3C-carborundum (space group F-43m), under uniaxial strain of +2.4% in the [001] direction, other dimensions fixed by HSE06@PBE -> computed band gap 2.1 eV; vs experimental value: unstrained SiC (3C, F-43m): band gap = 2.23 eV (298 K, indirect)
tetragonal Ge1 Ni1 W1 (space group P4/nmm) by DFT (PBEsol) -> density of states within about 0.2 eV of the Fermi level 0.378 states/eV per atom
tetragonal N4 Nb2 Ta1 V1 (space group P4/mmm) by DFT (PBE) (remark: doubtful: it includes the strain energy of another functional's geometry) -> energy of formation -1.1 eV/atom
hexagonal Al1 In1 O6 Sc2 (space group P-6m2), in the Sc2GaAlO6 lattice by PBE0 -> computed smallest direct gap 5.596 eV
hexagonal Si1 Sn1 Ti2 (space group P-6m2) by r2SCAN meta-GGA (remark: doubtful: it includes the strain energy of another functional's geometry) -> energy of formation -0.3 eV/atom
phenacite-type trigermanium tetranitride, +0.5% (0001) biaxial strain by DFT (PBE) -> lattice constant a 8.198 Å, lattice constant c 3.117 Å, density 5.015 g/cm³, mean distance to the nearest neighbour 1.865 Å, shortest distance from Ge to its first shell of neighbours 1.865 Å, longest distance from Ge to its first shell of neighbours 1.877 Å; vs experimental value: unstrained Ge3N4 (P63/m): a = 8.038, c = 3.074 Å (powder); unstrained Ge3N4 (rhombohedral, R-3): density = 5.25 g/cm³ (pycnometry)
tetragonal Br1 Cs1 Ge1 I2 (space group P4/mmm) by SCAN -> mean electron mass 0.09 m_e
coesite (silicon(IV) oxide) (space group C2/c), -1.5% (001) biaxial strain by optB88-vdW -> computed smallest direct gap 6.095 eV; vs experimental value: unstrained SiO2 (P42/mnm): optical gap = 8.75 eV (single crystal, 290 K, optical absorption threshold)
orthorhombic C3 Nb2 Ta1 (space group Immm) by DFT (PBEsol) -> density 10.14 g/cm³, mean distance to the nearest neighbour 2.216 Å, lattice constant a 3.145 Å, lattice constant b 4.446 Å, lattice constant c 9.438 Å, mean distance from the C site to its 6 nearest neighbours 2.224 Å
hexagonal titanium monoaluminide (TiAl) (space group P-6m2), +0.8% (11-20) biaxial strain by DFT (PBE) -> density of states within about 0.2 eV of the Fermi level 1.254 states/eV per atom, mean Fermi velocity 2.922 10⁵ m/s, energy relative to the unstrained cell 0.647 meV/atom, mean in-plane stress, positive in tension 1.037 GPa
Al2TaNbO8 (space group Cm), -3% biaxial strain in the (001) plane by DFT-LDA (remark: doubtful) -> hole mass (harmonic mean over directions) 2.953 m_e
tetragonal Ba1 Hf1 Mg1 O6 Zr1 (space group I-4) by DFT (PBEsol) -> energy of formation -3.1 eV/atom